compound & space group & theory & result & observed \\
\hline
stannite Cu2CdSnS4 & I-42m & evGW0@r2SCAN & theoretical electronic band gap 0.4 eV & band gap = 1.29 eV (stannite, direct) \\
VPdNi2Ge2 & P4mm & PBEsol+DMFT & theoretical electronic band gap 0.0 eV & - \\
Ga4Sb3As & R3m & DFT-r2SCAN & near-Fermi-level density of states (DOS, window half-width ≈ 0.2 eV) 0.026 states/eV per atom & - \\
Na2NiO2 & R-3m & DFT-r2SCAN & average volume per atom 14 A^3/atom & Na2NiO2 (Cmc21): volume = 11.84 Å³/atom (diffraction) \\